compound	space group	system	theory	remark	result	lab value
TiNb	#166	-	DFT-r2SCAN	-	density of states within about 0.2 eV of the Fermi level 1.471 states/eV per atom; mean Fermi velocity 4.172 10⁵ m/s	-
AlB2-type YB2	P6/mmm	-	DFT-r2SCAN	-	density of states within about 0.2 eV of the Fermi level 0.285 states/eV per atom; mean Fermi velocity 6.507 10⁵ m/s	-
HgSnSe₃	#156	uniaxially strained by +2.4% along [11-20]	DFT (LDA)	-	density of states within about 0.2 eV of the Fermi level 0.561 states/eV per atom; energy relative to the unstrained cell 2.457 meV/atom; uniaxial stress, positive in tension 1.332 GPa	-
CoPtAl₂	#123	-	DFT-r2SCAN	-	density of states within about 0.2 eV of the Fermi level 0.283 states/eV per atom; mean Fermi velocity 7.881 10⁵ m/s; spin polarisation near the Fermi level 20.12 %; largest spin moment on one atom 1.030 μB	-
GeSi3C6	Cm	+1% biaxial strain in the (001) plane	GFN1-xTB (tight binding)	doubtful: it relaxed to a cell whose proportions differ from the given one's by over 8%	density of states within about 0.2 eV of the Fermi level 0.349 states/eV per atom; energy relative to the unstrained cell 1.372 meV/atom; mean in-plane stress, positive in tension 2.165 GPa	-
B2 YZn	Pm-3m	-	DFT-PBE	-	density of states within about 0.2 eV of the Fermi level 1.143 states/eV per atom; mean Fermi velocity 3.004 10⁵ m/s; shear modulus (Hill average) 33.12 GPa; Young's modulus (Hill average) 83.98 GPa; elastic constant C11 89.88 GPa; elastic constant C12 45.46 GPa	C11 = 94 GPa, C12 = 46.5 GPa (single crystal, single-crystal measurement)
GeSiCSn	#160	uniaxially strained by -2% along [0001]	DFT-PBEsol	-	density of states within about 0.2 eV of the Fermi level 0.040 states/eV per atom; energy relative to the unstrained cell 4.983 meV/atom; uniaxial stress, positive in tension -4.351 GPa	-
ordered Ta₀.₅Nb₀.₅Mo₀.₅W₀.₅N₂	#25	+4.5% shear, axes [100] and [010]	rSCAN	-	density of states within about 0.2 eV of the Fermi level 0.382 states/eV per atom	-
Fe2Pt3Pd3	P4mm	-	DFT-PBE	-	density of states within about 0.2 eV of the Fermi level 0.956 states/eV per atom; spin polarisation near the Fermi level -39.41 %; largest spin moment on one atom 3.305 μB	-
TaReS3Se	P3m1	-	DFT (LDA)	-	density of states within about 0.2 eV of the Fermi level 0.734 states/eV per atom	-
TiWN	#157	under biaxial strain of -2.4% in the (0001) plane	DFT (LDA)	-	density of states within about 0.2 eV of the Fermi level 0.409 states/eV per atom	-
BiSb3Se2Te4	Imm2	-	DFT-PBE	-	density of states within about 0.2 eV of the Fermi level 0.599 states/eV per atom	-
C49 TiSi₂	-	uniaxially strained by -2% along [010]	DFT-PBEsol	-	density of states within about 0.2 eV of the Fermi level 0.273 states/eV per atom	-
SrTi₃O₆	#155	-	TPSS	-	density of states within about 0.2 eV of the Fermi level 0.452 states/eV per atom; spin polarisation near the Fermi level 94.35 %; largest spin moment on one atom 1.063 μB	-
hexagonal Ni2In	P63/mmc	-	DFT (LDA)	doubtful	density of states within about 0.2 eV of the Fermi level 0.605 states/eV per atom	-
Ti2Ge2TeO	P4mm	on the lattice of Zr2Ge2TeO	DFT-r2SCAN	doubtful	density of states within about 0.2 eV of the Fermi level 0.229 states/eV per atom	-